Calculated properties

With HSEsol, we obtain for Mg6PdHf5Br36 in #150 a cell volume per atom of 30.9 Å³/atom.
With r2SCAN, we obtain for CaZn2Sc11S10 in #129 a cell volume per atom of 18.5 Å³/atom.
Calculations on TiSn2 in Fddd with r2SCAN yield a cell volume per atom of 22.4 Å³/atom.
Calculations on Zr2MoMnGe2 in #115 with r2SCAN yield a cell volume per atom of 17.4 Å³/atom.
Calculations on ScPt5Ge in P4/mmm with r2SCAN yield a cell volume per atom of 16.3 Å³/atom.
With r2SCAN, we obtain for Nb4W2AuHg in #51 a cell volume per atom of 17.6 Å³/atom.
Calculations on KAg3O4 in #223 with r2SCAN yield a cell volume per atom of 13.4 Å³/atom.
With r2SCAN+rVV10, we obtain for InGeTe in #166 a cell volume per atom of 31.1 Å³/atom.
Calculations on Au2Cd3 in #164 with r2SCAN yield a cell volume per atom of 21.2 Å³/atom.
Calculations on NaScSe2 in #166 with HSE06 yield a cell volume per atom of 23.0 Å³/atom.
With r2SCAN, we obtain for MgBe8C3N2 in #164 a cell volume per atom of 7.0 Å³/atom.
Calculations on PbSbTeSeI in #150 with r2SCAN+rVV10 yield a cell volume per atom of 34.7 Å³/atom.
Calculations on Li3CuAl2O4F2 in #166 with r2SCAN yield a cell volume per atom of 8.6 Å³/atom.
With r2SCAN, we obtain for SmNiSn in Pnma a cell volume per atom of 21.1 Å³/atom.
With r2SCAN, we obtain for Zr3C2Te in #194 a cell volume per atom of 16.4 Å³/atom.
Calculations on bismuthinite (Bi2S3) in Pnma with vdW-DF-cx yield a cell volume per atom of 24.3 Å³/atom. In experiments on it, the volume is 24.91 Å³/atom (diffraction).